When Be1 Mg4 S1 Se4 (No. 160) is calculated with r2SCAN, the ρ is 3.182 g/cm3, the mean nearest-neighbor separation is 2.433 Å, the cell parameter a is 4.045 Å, the c is 50.17 Å and the ⟨d⟩ from the Mg site to its 4 NNs is 2.519 Å. When C1 Cl1 La1 N2 (No. 11) is calculated with r2SCAN, the ρ is 4.429 g/cm3, the mean nearest-neighbor separation is 1.855 Å, the cell parameter a is 5.338 Å, the length of lattice vector b is 4.036 Å, the c is 7.588 Å and the cell angle beta (conventional cell) is 100.4 °. Measurements on C1 Cl1 La1 N2 (P21/m) find a = 5.33, b = 4.03, c = 7.545 Å (single crystal, 293 K, single-crystal X-ray diffraction, on the paper's own axes). We ran r2SCAN on Cu10 Ge1 Sn1 (No. 12) and found that its ρ is 9.073 g/cm3, its mean nearest-neighbor separation is 2.529 Å, its cell parameter a is 7.621 Å, its length of lattice vector b is 7.620 Å, its c is 5.543 Å and its cell angle beta (conventional cell) is 109.9 °. When bcc sulphur hexafluoride (external pressure of 4 GPa) is calculated with HSE06+D3, the ρ is 2.986 g/cm3, the mean nearest-neighbor separation is 1.556 Å, the shortest S nearest-neighbour distance is 1.556 Å and the maximum first-shell bond length around sulfur is 1.556 Å. In the lab, SF6 (phase not stated) at ambient pressure shows a density of 2.51 g/cm³ (solid). When In1 Mg3 N3 (No. 123) is calculated with r2SCAN, the ρ is 4.365 g/cm3, the mean nearest-neighbor separation is 2.074 Å, the cell parameter a is 3.112 Å, the c is 9.026 Å and the ⟨d⟩ from the In site to its 2 NNs is 2.030 Å. We ran r2SCAN on Ca2SbPtN2 (Pmmm) and found that its ρ is 6.445 g/cm3, its mean nearest-neighbor separation is 2.185 Å, its cell parameter a is 3.732 Å, its length of lattice vector b is 4.326 Å, its c is 6.784 Å and its ⟨d⟩ from the Sb site to its 2 NNs is 2.163 Å. When Cu3 Ir1 Y4 (No. 229) is calculated with PBEsol, the ρ is 7.737 g/cm3, the mean nearest-neighbor separation is 2.952 Å, the cell parameter a is 6.818 Å, the average nearest-neighbor distance around Ir (CN = 8) is 2.952 Å and the average nearest-neighbor distance around Cu (CN = 8) is 2.952 Å. When Mn2 Nb1 Sc1 (No. 123) is calculated with r2SCAN, the ρ is 5.828 g/cm3, the mean nearest-neighbor separation is 2.772 Å, the cell parameter a is 3.262 Å, the c is 6.634 Å and the ⟨d⟩ from the Sc site to its 8 NNs is 3.003 Å. We ran r2SCAN on Ga3 P4 Sr2 Tl1 (No. 8) and found that its ρ is 5.003 g/cm3, its mean nearest-neighbor separation is 2.572 Å, its cell parameter a is 17.34 Å, its length of lattice vector b is 3.982 Å, its c is 6.912 Å and its cell angle beta (conventional cell) is 97.74 °. We ran r2SCAN on Br1 Cl1 F4 K6 (No. 12) and found that its ρ is 2.401 g/cm3, its mean nearest-neighbor separation is 2.688 Å, its cell parameter a is 6.703 Å, its length of lattice vector b is 13.43 Å, its c is 6.702 Å and its cell angle beta (conventional cell) is 102.4 °. We ran r2SCAN on BaCaPt2N2 (P-4m2) and found that its ρ is 8.761 g/cm3, its mean nearest-neighbor separation is 2.182 Å, its cell parameter a is 3.824 Å, its c is 7.720 Å and its ⟨d⟩ from the Pt site to its 2 NNs is 1.912 Å. We ran r2SCAN on Ag4 Pd1 Sr1 (No. 187) and found that its ρ is 8.313 g/cm3, its mean nearest-neighbor separation is 2.870 Å, its cell parameter a is 5.613 Å, its c is 4.580 Å and its average distance from the Ag site to its first coordination shell is 2.807 Å.